Simulation summary

formula & space group & theory & remark & ω_max(Γ) [1/cm] & measured \\
\hline
ZnO & F-43m & PBEsol & without LO-TO splitting & 385 & ZnO (P63mc): highest zone-centre phonon = 552 cm⁻¹ (the silent B1 mode, at 10 K, by inelastic neutron scattering, on a single crystal) \\